Computed values

K2NiF4-type Ba2RuO4 (I4/mmm), -1% uniaxial strain along [100] | GGA-PBEsol | volume: 14.8 A^3/atom
PtNiGeSi (Pm), (010) biaxial strain, ε_∥ = +2%, ε_⊥ = 0 | GGA-PBE | average nearest-neighbor distance: 2.398 angstrom | minimum first-shell distance around Ni: 2.306 angstrom | maximum distance from Ni to its first-shell neighbors: 2.963 angstrom
MgRuO3 (R-3) | PET-OMat-S (machine-learned potential) | C44: 76.69 GPa | ν_H: 0.349 | aggregate compressional wave velocity V_P: 6.325 km s⁻¹ | S-wave velocity of the polycrystalline material: 3.043 km s⁻¹ | elastic Debye temperature θ_D: 461.5 K
P (Cmce), at 0.5 GPa | PBE+D3(BJ) | maximum distance from P to its first-shell neighbors: 2.251 angstrom | (V − V_0)/V_0: -1.786 %
ordered InP₀.₈As₀.₂ (I-4) | r²SCAN | C33: 94.86 GPa | C44: 44.31 GPa | ν_H: 0.285 | empirically estimated Vickers hardness: 5.012 GPa | aggregate compressional wave velocity V_P: 4.753 km s⁻¹ | S-wave velocity of the polycrystalline material: 2.607 km s⁻¹
ZrSi5C6 (P3m1) | PET-OMat-S (machine-learned potential) | lowest q = 0 optical phonon frequency ν_opt (minus sign if imaginary): 48.91 cm^-1
zinc-blende AlP (F-43m), +2.4% biaxial strain in the (110) plane, other dimensions held | GGA-PBE (remark: without LO-TO splitting) | ω_max(Γ): 408 cm^-1; vs observed: unstrained AlP (zincblende, F-43m): zone-centre TO phonon = 54.5 meV
ordered Hf₀.₅Ti₀.₅O₂ (P-4m2) | GGA-PBEsol | formation energy: -3.27 eV/atom; vs observed: HfTiO4 (orthorhombic alpha-PbO2 type, disordered, Pbcn): formation enthalpy = -2034 kJ/mol (powder, 298 K, oxide-melt solution calorimetry with tabulated oxide enthalpies)
tetragonal LaOCl (P4/nmm) | WC | electron band mass: 0.84 m_e
KYF4 (R-3m) | GGA-PBE | a: 4.027 angstrom | unit-cell parameter c: 21.13 angstrom | volumetric mass density: 3.425 g/cc | average nearest-neighbor distance: 2.318 angstrom | minimum first-shell distance around F: 2.159 angstrom | maximum distance from F to its first-shell neighbors: 2.496 angstrom; vs observed: KYF4 (trigonal, P31): density = 3.49 g/cm³ (300 K)
InGa3Al2N6 (Cm), +2% biaxial strain in the (001) plane, other dimensions held | GGA-PBE | ΔE vs. the undeformed cell: 11.35 meV atom⁻¹ | direction-averaged in-plane stress σ_ip (positive for tension): 7.248 GPa
SrPbHf2O6 (Pmm2) | GGA-PBEsol | volumetric mass density: 8.806 g/cc | average nearest-neighbor distance: 2.152 angstrom | a: 4.110 angstrom | b-axis length: 8.243 angstrom | unit-cell parameter c: 4.163 angstrom | mean distance d_avg of the 12 nearest atoms from the Sr site: 2.899 angstrom
Sr₂ZrRuO₆ (I4/m), at 3 GPa | r²SCAN | net magnetic moment μ: 0.20 μB per atom
CdSn5S6 (Pm), -0.75% biaxial strain in the (010) plane | r2SCAN+rVV10 | maximum distance from S to its first-shell neighbors: 3.206 angstrom | strain perpendicular to the (010) plane: 0.422 %
Zr₃NbN₄ (Cmmm) | optB88-vdW | density of states N(E) averaged over approximately E_F ± 0.2 eV: 0.376 states/eV per atom
Ti₉Nb (P-6m2) | GGA-PBEsol | volume: 16.8 A^3/atom